Calculated properties

formula & space group & system & functional & remark & result & expt. \\
\hline
ordered Cs0.25Rb0.25Li0.5Br0.25Cl0.75 & Cm, monoclinic & - & GGA-PBEsol & - & V/N 28.7 Å^3/atom & - \\
Sn3ZnSe4 & Amm2, orthorhombic & in the Cd3ZnSe4 lattice & GGA-PBEsol & - & calculated VBM–CBM gap 0.00 eV & - \\
Ba2OS & R-3m & - & GGA-PBEsol & - & calculated VBM–CBM gap 1.91 eV & - \\
ZnYAl4 & P-3m1 & on the lattice of MgYAl4 & r²SCAN & - & mean density of states in a window of roughly ±0.4 eV centred on E_F 0.437 states/eV per atom & - \\
A15 Fe & Pm-3n & +1.2% biaxial strain in the (001) plane & PBEsol+DMFT & - & maximum PM-phase persistent d-shell moment 1.949 μ_B; largest instantaneous d-shell magnetic moment 2.458 μ_B & - \\
CoCuAl2 & P4/mmm & - & r²SCAN & - & mass density 6.092 g/cc; mean distance to the closest neighbouring atom 2.500 Å; cell parameter a 4.104 Å; cell parameter along the c axis 2.856 Å; mean bond length between the Co site and its 12 nearest neighbours 2.626 Å & - \\
ScYAl2N4 & P2/m, monoclinic & - & GGA-PBEsol & - & enthalpy of formation -1.53 eV atom⁻¹ & - \\
zinc-blende BP & F-43m & - & r2SCANh & - & calculated direct band gap 4.248 eV & BP (F-43m): smallest direct gap = 4.25 eV (film, photo- and electroreflectance) \\
PbCd2SSe2 & P-3m1, trigonal & - & optB88-vdW & - & enthalpy of formation -0.66 eV atom⁻¹ & - \\
ScAgSn & P-6m2, hexagonal & - & MACE-MPA-0 (machine-learned potential) & - & enthalpy of formation -0.42 eV atom⁻¹ & - \\
ordered PdNi2Zn0.5Cd2.5 & I4/mmm, tetragonal & under 1.5 GPa & HSE06 & - & V/N 14.9 Å^3/atom & - \\
ZrCu2Ga & Fm-3m, cubic & - & PET-OMat-S (machine-learned potential) & - & aggregate compressional wave velocity V_P 4.596 km s⁻¹; polycrystalline transverse sound velocity 2.034 km s⁻¹; Debye temperature Θ_D from the average sound velocity 276.5 K & - \\
B20 MnSi & P213 & - & HSE06 & doubtful & lowest Γ-point phonon frequency excluding acoustic modes (imaginary reported as negative) 153.9 cm-1 & - \\
chalcopyrite ZnSnAs2 & I-42d, tetragonal & under biaxial strain of -0.5% in the (001) plane & LDA & doubtful: the gap is so narrow that the bands may be crossed or inverted & calculated VBM–CBM gap 0.06 eV & unstrained ZnSnAs2 (I-42d): band gap = 0.67 eV \\
NbCoNiAl & F-43m, cubic & - & GGA-PBEsol & - & Debye temperature Θ_D from the average sound velocity 362.1 K & - \\
BaPdAlSi2 & I4mm, tetragonal & - & HSE06 & - & C33 127.2 GPa; C44 53.37 GPa; Poisson's ratio (Voigt–Reuss–Hill average) 0.247; aggregate compressional wave velocity V_P 5.117 km s⁻¹; polycrystalline transverse sound velocity 2.964 km s⁻¹; Debye temperature Θ_D from the average sound velocity 357.4 K & - \\
ordered Si0.5Ge0.5 & Fmmm, orthorhombic & -1.5% equibiaxial strain in (001), other strain components zero & HSE06 & - & calculated VBM–CBM gap 0.42 eV & Si0.5Ge0.5 (alloy, amorphous): optical gap = 1.43 eV (film, hydrogenated a-Si,Ge:H, about 50 at.% Ge, magnetron sputtered, Tauc plot) \\
MnPt2 & Immm, orthorhombic & - & GGA-PBEsol & not the ground state & enthalpy of formation -0.21 eV atom⁻¹ & - \\
ordered In0.8Ga0.2As0.2Sb0.8 & Imm2, orthorhombic & under biaxial strain of -1.2% in the (001) plane & optPBE-vdW & - & V/N 33.8 Å^3/atom & - \\
CdHgS2 & P3m1 & - & PET-OMat-S (machine-learned potential) & - & V/N 26.6 Å^3/atom & - \\
ScZnAlO4 & Imma, orthorhombic & - & r2SCAN+D3(BJ) & - & V/N 10.5 Å^3/atom & - \\
ordered Co2Hf0.5Zr0.5Ge2 & Cmmm, orthorhombic & - & BEEF-vdW & - & V/N 14.7 Å^3/atom & - \\
Mg3Au2Ag & P4/mmm, tetragonal & - & r2SCAN+rVV10 & - & V/N 17.4 Å^3/atom & - \\
Ag4IClBr2 & I-4 & - & WC & - & conduction-band effective mass 0.18 m_0 & - \\